| Formula | Symmetry | expt. | Method | Remark | Result |
|---|---|---|---|---|---|
| orthorhombic Sr2Mn2O5 | Pbam | ordered moment = 3.44 μB (for Mn, 20 K, neutron powder diffraction) | r2SCAN+U | - | highest magnetic moment on any atom 3.19 μB; net magnetization 0.00 T; FM stabilisation energy against the most favourable competing order -44 meV per magnetic atom |
| Sr5Cr3F19 | P1 | - | r²SCAN | the magnetic order is undecided | highest magnetic moment on any atom 2.38 μB; net magnetization 0.28 T; FM stabilisation energy against the most favourable competing order 0.0 meV per magnetic atom |
| CoSb2O3Br2 | P-1 | - | r2SCAN+U+rVV10 | - | highest magnetic moment on any atom 2.55 μB; net magnetization 0.00 T; FM stabilisation energy against the most favourable competing order -4 meV per magnetic atom |
| ScTiO3 | R-3 | - | r2SCAN+U | - | highest magnetic moment on any atom 0.67 μB; net magnetization 0.00 T; FM stabilisation energy against the most favourable competing order -1.3 meV per magnetic atom |
| cubic GeV4S8 | F-43m | ordered moment = 0.5 μB (for V, neutron diffraction) | r²SCAN | the magnetic order is undecided | highest magnetic moment on any atom 1.38 μB; net magnetization 0.00 T |
| hexagonal Hf2Zr3In3 | P6_3/mcm | - | r²SCAN | the magnetic order is undecided | highest magnetic moment on any atom 0.22 μB; net magnetization 0.07 T; magnitude of the spin polarization at the Fermi level 16 %; FM stabilisation energy against the most favourable competing order 4 meV per magnetic atom |
| cubic Zr6Co16Ge7 | Fm-3m | - | r²SCAN | - | highest magnetic moment on any atom 1.37 μB; net magnetization 0.00 T; magnitude of the spin polarization at the Fermi level 0.00 %; FM stabilisation energy against the most favourable competing order -43 meV per magnetic atom |
| Ba2RhGe | R3m | - | r²SCAN | the magnetic order is undecided | highest magnetic moment on any atom 0.23 μB; net magnetization 0.05 T; magnitude of the spin polarization at the Fermi level 13 %; FM stabilisation energy against the most favourable competing order 2 meV per magnetic atom |
| triclinic Li8Mn3Cr(PO4)6 | P1 | - | r2SCAN+U | the magnetic order is undecided | highest magnetic moment on any atom 4.19 μB; net magnetization 0.02 T; FM stabilisation energy against the most favourable competing order -1 meV per magnetic atom |
| hexagonal FeRh3 | P-6m2 | - | r²SCAN | - | highest magnetic moment on any atom 3.18 μB; net magnetization 0.00 T; magnitude of the spin polarization at the Fermi level 0.00 %; FM stabilisation energy against the most favourable competing order -46 meV per magnetic atom |
| Ti2VO5 | C2/c | - | HSE06 | - | highest magnetic moment on any atom 2.07 μB; net magnetization 0.00 T; FM stabilisation energy against the most favourable competing order -15 meV per magnetic atom |
| tetragonal MnFe3 | P4/mmm | - | r²SCAN | - | highest magnetic moment on any atom 3.18 μB; net magnetization 0.00 T; magnitude of the spin polarization at the Fermi level 0.00 %; FM stabilisation energy against the most favourable competing order -42 meV per magnetic atom |
| Na2MnSn3O8 | R3m | - | HSE06 | - | highest magnetic moment on any atom 4.10 μB; net magnetization 0.00 T; FM stabilisation energy against the most favourable competing order -1 meV per magnetic atom |
| orthorhombic BiSc6Te4 | Cmcm | - | r²SCAN | the magnetic order is undecided | highest magnetic moment on any atom 0.33 μB; net magnetization 0.10 T; magnitude of the spin polarization at the Fermi level 26 %; FM stabilisation energy against the most favourable competing order 1 meV per magnetic atom |
| HfFeAl | Cmcm | - | r²SCAN | - | highest magnetic moment on any atom 2.40 μB; net magnetization 0.00 T; magnitude of the spin polarization at the Fermi level 0.00 %; FM stabilisation energy against the most favourable competing order -12 meV per magnetic atom |
| orthorhombic BaCr2O4 | Pmmn | - | HSE06 | - | highest magnetic moment on any atom 2.44 μB; net magnetization 0.00 T; FM stabilisation energy against the most favourable competing order -26 meV per magnetic atom |
| monoclinic WO(PO4) | C2/c | - | r2SCAN+U | - | highest magnetic moment on any atom 0.44 μB; net magnetization 0.00 T; FM stabilisation energy against the most favourable competing order -8 meV per magnetic atom |
| orthorhombic dimanganese boride | - | - | r²SCAN | - | highest magnetic moment on any atom 2.55 μB; net magnetization 0.00 T; magnitude of the spin polarization at the Fermi level 0.00 %; FM stabilisation energy against the most favourable competing order -316 meV per magnetic atom |
| tetragonal Fe4Co5 | I4/mmm | - | r²SCAN | - | highest magnetic moment on any atom 3.08 μB; net magnetization 2.38 T; magnitude of the spin polarization at the Fermi level 19 %; FM stabilisation energy against the most favourable competing order 71 meV per magnetic atom |
| orthorhombic Cs2CoPd2Se4 | Fmmm | - | HSE06 | - | highest magnetic moment on any atom 2.51 μB; net magnetization 0.13 T |
| tavorite LiV(PO4)(OH) | - | - | r2SCAN+U+rVV10 | - | highest magnetic moment on any atom 1.56 μB; net magnetization 0.27 T; FM stabilisation energy against the most favourable competing order 1 meV per magnetic atom |
| tetragonal VMoO5 (vanadyl molybdate) | P4/n | ordered moment = 0.41 μB (for V, 2 K, neutron powder diffraction) | r2SCAN+U+rVV10 | - | highest magnetic moment on any atom 0.67 μB; net magnetization 0.00 T; FM stabilisation energy against the most favourable competing order -8 meV per magnetic atom |
| monoclinic Li3Zn3Ti6O16 | P2_1 | - | r2SCAN+U | the magnetic order is undecided | highest magnetic moment on any atom 0.58 μB; net magnetization 0.00 T; FM stabilisation energy against the most favourable competing order -1 meV per magnetic atom |
| SmVSb3 | Pbcm | - | PBEsol | 4f moments left out | highest magnetic moment on any atom 0.79 μB; net magnetization 0.00 T; magnitude of the spin polarization at the Fermi level 0.00 %; FM stabilisation energy against the most favourable competing order -7 meV per magnetic atom |
| Ba3Mn2O8 | R-3m | - | HSE06 | - | highest magnetic moment on any atom 1.52 μB; net magnetization 0.00 T; FM stabilisation energy against the most favourable competing order -2 meV per magnetic atom |
| CoSn3 | I41/acd | - | r²SCAN | - | highest magnetic moment on any atom 0.99 μB; net magnetization 0.00 T; magnitude of the spin polarization at the Fermi level 0.00 %; FM stabilisation energy against the most favourable competing order -30 meV per magnetic atom |
| Lu2Cu(SO4)2(TeO3)2 | P-1 | - | r2SCAN+rVV10 | - | highest magnetic moment on any atom 0.69 μB; net magnetization 0.00 T; FM stabilisation energy against the most favourable competing order -1 meV per magnetic atom |
| V3Rh5 | Amm2 | - | OFR2 | - | highest magnetic moment on any atom 1.02 μB; net magnetization 0.00 T; magnitude of the spin polarization at the Fermi level 0.00 %; FM stabilisation energy against the most favourable competing order -30 meV per magnetic atom |
| tetragonal Nb3Mn3C | I4_1md | - | r²SCAN | - | highest magnetic moment on any atom 3.36 μB; net magnetization 0.26 T; magnitude of the spin polarization at the Fermi level 11 %; FM stabilisation energy against the most favourable competing order -135 meV per magnetic atom |
| tetragonal Ti2NbSi | P4_2/n | - | r²SCAN | - | highest magnetic moment on any atom 0.51 μB; net magnetization 0.00 T; magnitude of the spin polarization at the Fermi level 0.00 %; FM stabilisation energy against the most favourable competing order -17 meV per magnetic atom |
| NbMnP | Pnma | ordered moment = 1.2 μB (for Mn) | r²SCAN | - | highest magnetic moment on any atom 2.48 μB; net magnetization 0.00 T; magnitude of the spin polarization at the Fermi level 0.00 %; FM stabilisation energy against the most favourable competing order -95 meV per magnetic atom |
| trigonal Cd2MnTe3 | P3m1 | - | r2SCAN+rVV10 | - | highest magnetic moment on any atom 4.38 μB; net magnetization 0.00 T; FM stabilisation energy against the most favourable competing order -45 meV per magnetic atom |